## LiBiS2 (P4/mmm), +2.25% biaxial strain in the (001) plane
PBEsol results
average volume per atom: 21.9 Å3/atom

## In2AsP (P-4m2, No. 115), +2.4% biaxial strain in (001), no Poisson relaxation
GFN1-xTB (tight binding) results
frequency of the lowest Γ-point optical mode (negative values denote imaginary frequencies): 47.34 cm-1

## CrNbN2 (Pmm2, No. 25), -1.2% uniaxial strain parallel to [001]
PBEsol results
average DOS within approximately ±0.2 eV of the Fermi level: 0.443 states/eV per atom
Fermi velocity averaged over the Fermi surface: 2.786 10⁵ m/s
energy relative to the unstrained structure: 2.459 meV/atom
uniaxial stress σ (positive in tension): -7.073 GPa

## CaMgAsBr (Pmm2)
GW (G₀W₀@LDA) results
calculated E_g: 1.75 eV

## rock-salt VN (Fm-3m, No. 225)
PW91 results
average DOS within approximately ±0.2 eV of the Fermi level: 0.865 states/eV per atom
Fermi velocity averaged over the Fermi surface: 4.189 10⁵ m/s
polycrystalline shear modulus in the Voigt-Reuss-Hill approximation: 161.5 GPa
E_VRH: 414.6 GPa
elastic tensor component C11: 621.9 GPa
elastic tensor component C12: 168.4 GPa
lab value: shear modulus = 142 GPa (NaCl type), Young's modulus = 357 GPa (NaCl type); VN (Fm-3m): C11 = 533 GPa (film, line-focus acoustic microscopy), C12 = 135 GPa (film, line-focus acoustic microscopy)

## Zr2SeS (Imm2, No. 44)
LDA results
average volume per atom: 18.2 Å3/atom

## RuScGe (P-62m, No. 189), -3.6% biaxial strain in (0001), no Poisson relaxation
r2SCAN results
average DOS within approximately ±0.2 eV of the Fermi level: 0.285 states/eV per atom
energy relative to the unstrained structure: 58.44 meV/atom
average of the two in-plane principal stresses (tension taken as positive): -17.24 GPa

## MgZn3S3Se (Pm)
HSE06@PBE results
calculated E_g: 2.94 eV

## ZnAlGaSe4 (I-4)
HSEsol results
calculated smallest valence-to-conduction band gap at the same k-point: 2.875 eV

## Zr2SiN4 (I-42d, No. 122)
PET-OMAD-S+D3(BJ) (machine-learned potential) results
average volume per atom: 12.2 Å3/atom

## defect chalcopyrite Ga2ZnS4, +2% biaxial strain in (001), no Poisson relaxation
SCAN results
harmonic mean of the directional hole effective masses: 0.507 m₀

## In2Ga3Sc3N8 (Pm)
r2SCAN results
mass per unit volume: 5.255 g/cm3
average nearest-neighbor distance: 2.016 Å
a-axis lattice constant: 5.984 Å
cell parameter along the b axis: 3.408 Å
cell length c: 10.62 Å
lattice parameter β (conventional cell): 90.35 °

## TiPbSc2O6 (P4/mmm, No. 123)
PBE results
electron effective mass: 1.40 m₀

## LaY (R3m), -1.5% biaxial strain in the (0001) plane, other dimensions held
AM05 results
average DOS within approximately ±0.2 eV of the Fermi level: 1.519 states/eV per atom

## AlBaGe (P-6m2, No. 187), ε_biax = +1.5% in the (0001) plane
PBE results
average volume per atom: 29.3 Å3/atom

## PbZnSSe (R3m, No. 160)
PET-OMAD-S (machine-learned potential) results
bulk modulus K: 66 GPa

## ZrSi3O8 (P-4m2)
PBEsol results
remark: doubtful
harmonic mean of the directional hole effective masses: 1.861 m₀

## AlGa2InO6 (Cm, No. 8), ε_biax = +0.8% in the (001) plane
PBEsol results
electron effective mass: 0.25 m₀

## SnZrBa2Se6 (P4/mmm, No. 123)
PBEsol results
average volume per atom: 28.8 Å3/atom

## MoWS3Te (P3m1, No. 156), ε_biax = +3% in the (0001) plane
PET-OMat-S+D3(BJ) (machine-learned potential) results
average volume per atom: 19.8 Å3/atom

## GeC (R-3m)
PBE+D3(BJ) results
calculated smallest valence-to-conduction band gap at the same k-point: 0.968 eV

## ScAuO2 (P63/mmc, No. 194), at the lattice parameters of AuInO2
PBEsol results
average nearest-neighbor distance: 2.097 Å
mean distance d_avg of the 6 nearest atoms from the Sc site: 2.163 Å

## GaTlMg2 (F-43m, No. 216)
PBEsol results
remark: doubtful
Fermi velocity averaged over the Fermi surface: 9.931 10⁵ m/s

## SnGeO4 (Pmn21), +1% biaxial strain in the (010) plane
PBE results
a-axis lattice constant: 3.125 Å
cell parameter along the b axis: 9.229 Å
cell length c: 4.681 Å
mass per unit volume: 6.282 g/cm3
average nearest-neighbor distance: 1.966 Å
minimum first-shell distance around Ge: 1.909 Å